Simulation summary

[HSE06+D3] C11H17NS3 (P1): average volume per atom = 9.9 Å³/atom
[PBEsol] LiAcFeH₆ (P3m1): bulk modulus B = 66 GPa
[r2SCAN] ZrPdGe (P6₃mc): vt (polycrystal) = 2.761 km s⁻¹, θD from the mean sound velocity = 352.1 K
[HISS] Co5Ni3Pt2 (Amm2): calculated bandgap energy = 0.00 eV
[LDA] MoFeIr₂ (Pmmm) (remark: not the ground state): density of states within about 0.2 eV of the Fermi energy = 0.851 states/eV per atom, mean Fermi velocity ⟨vF⟩ = 3.907 10⁵ m/s, electron spin polarization in an energy window around EF = 5.08 %, maximum atom-resolved spin moment = 2.244 μB
[r2SCAN] ordered In₀.₅Ga₀.₂₅Al₀.₂₅Sb (Amm2), +0.5% biaxial strain in the (001) plane: calculated Eg^dir = 0.217 eV
[r²SCAN+D3(BJ)] C₁₀Cl₈ (P2₁/c): average volume per atom = 18.1 Å³/atom [observed: volume = 17.53 Å³/atom (100 K, diffraction)]
[HLE17] ordered LaIn₀.₅Ga₀.₅CO (P3m1): directional harmonic mean hole mass ⟨1/mh*⟩⁻¹ = 1.161 m₀
[r²SCAN+D3(BJ)] Ta₂O₅ (C2/m): average volume per atom = 13.8 Å³/atom [observed: Ta2O5 (Pmmm): volume = 12.73 Å³/atom (diffraction)]
[r2SCAN] Co₃Si (P6₃/mmc), +3% uniaxial strain along [1-100]: cell parameter a = 4.993 angstrom, unit cell dimension c = 3.884 angstrom, mass density = 8.274 g/cc, mean NN distance = 2.410 angstrom, d_min(Co–first shell) = 2.409 angstrom, longest Co bond length in the first coordination shell = 2.507 angstrom [observed: unstrained Co3Si (P63/mmc): a = 4.98, c = 4.07 Å (powder)]
[r2SCAN] ordered MgSe₀.₈Te₀.₂ (I4/mmm): threshold energy for strong absorption (10 per micrometer) = 3.815 eV, spectral reflectance at 589 nm = 20.78 %, refractive index at 589 nm = 2.675, k (589 nm) = 0.000, refractive index at 193 nm = 2.151, k (193 nm) = 2.068
[DSH] ScNbO₄ (Cmmm), +0.8% uniaxial strain along [100]: calculated Eg^dir = 4.392 eV [observed: ScNbO4 (P2/c): optical gap = 4.8 eV (from a fit with excitons, not a Tauc plot, at room temperature, by diffuse reflectance, on a powder)]
[PET-OMAD-S (machine-learned potential)] CaMg₂BN₃ (I4/mmm) (remark: without LO-TO splitting): ω_max(Γ) = 1734 1/cm
[r2SCAN] MgHfNbAg (P4mm): mass density = 8.785 g/cc, mean NN distance = 2.924 angstrom, cell parameter a = 2.981 angstrom, unit cell dimension c = 8.584 angstrom, average Nb-site bond length (12 nearest neighbors) = 3.040 angstrom
[HSE06] NiAuSn₆ (R-3): calculated bandgap energy = 0.00 eV
[HSE06] TaTi2Mo3 (I4/mmm): density of states within about 0.4 eV of the Fermi energy = 1.133 states/eV per atom
[HSE06] ordered GeS₀.₄Se₁.₆ (C2/m): calculated Eg^dir = 0.559 eV
[PBEsol] Ir: single-crystal elastic constant C44 = 286.5 GPa, Hill-averaged Poisson ratio = 0.240, polycrystalline P-wave velocity = 5.601 km s⁻¹, vt (polycrystal) = 3.275 km s⁻¹, θD from the mean sound velocity = 448.1 K [observed: C44 = 256 GPa (single crystal, 300 K), Poisson's ratio = 0.26 (fcc, 298 K, annealed), longitudinal speed of sound = 5.38 km/s (298 K), transverse speed of sound = 3.145 km/s (298 K, quasi-isotropic), Debye temperature = 420 K (calorimetric, fit of specific heat)]
[r2SCAN] KAgCrO4 (I-4) (remark: doubtful: it relaxed to a cell whose proportions differ from the given one's by over 8%): formation energy = -1.56 eV/atom
[r²SCAN+D3(BJ)] CF₂O₃S₂ (P3₁21) (remark: doubtful): effective mass of electrons = 3.75 m₀
[PBEsol] NbMo₂Mn₆Si₃ (C2/m) (remark: without LO-TO splitting): ω_max(Γ) = 362 1/cm
[PBEsol] Co₆InGa₃Al₂ (Cm): average volume per atom = 11.9 Å³/atom
[rigid-ion Morse (force field)] TiSiO₄ (Pmmm), -3% biaxial strain in the (001) plane: average volume per atom = 9.0 Å³/atom
[r2SCAN] Ta5Mn4Ni (P4/mmm), +2% biaxial strain in the (001) plane: average volume per atom = 14.5 Å³/atom